Simulation summary

r2SCAN+D3(BJ) run on C12H8N2Te4 (No. 2), +2% biaxial strain in the (001) plane, other dimensions held finished: N(E) within ~0.4 eV of EF = 0.089 states/eV per atom, energy relative to the unstrained structure = 1.093 meV per atom, mean in-plane stress σ∥ (positive = tensile) = 0.686 GPa
PBEsol+U run on CmO2 (No. 225), -0.5% biaxial strain in the (111) plane (remark: doubtful) finished: N(E) within ~0.2 eV of EF = 0.570 states/eV per atom, Fermi-surface average of vF = 2.194 10⁵ m/s, spin polarization around the Fermi energy = 100 %
r2SCAN run on Mg6SeS2Te3 (No. 157), -0.5% biaxial strain in the (0001) plane (remark: doubtful) finished: harmonic mean of the directional hole effective masses = 0.508 m₀
PBEsol run on NbPt3 (Pmmn) finished: ΔHf = -0.70 eV/atom
r2SCAN+rVV10 run on Hf4Ir3Au (No. 6) finished: N(E) within ~0.2 eV of EF = 0.604 states/eV per atom
HSE06 run on Rb3K2AgSb2 (R-3m) finished: ΔHf = -0.46 eV/atom
LDA run on T′-La2CuO4 (No. 139) finished: average volume per atom = 13.9 A^3/atom; vs observed: La2CuO4 (Cmce): volume 13.63 Å³/atom (diffraction)
HSE06 run on InAl7As7Sb (No. 8) finished: calculated band gap = 1.84 eV
r2SCAN run on PdCoNi2Si8 (No. 166), at 6 GPa finished: average volume per atom = 13.1 A^3/atom
r2SCAN run on Sc2FeCo3 (R-3m), -1.6% biaxial strain in the (0001) plane (remark: doubtful) finished: orbital magnetic moment of the most magnetic element = 0.039 μ_B, energy relative to the unstrained structure = 6.036 meV per atom, mean in-plane stress σ∥ (positive = tensile) = -4.228 GPa
r2SCAN+D3(BJ)-ATM run on C16H6F4N2O2 (No. 14) finished: average volume per atom = 10.1 A^3/atom; vs observed: volume 10.29 Å³/atom (100 K, diffraction)
PET-MAD-S 1.6 (machine-learned potential) run on ScPt2Ag (No. 123) finished: min. optical phonon freq. at Γ (imag. as negative) = 97.59 cm-1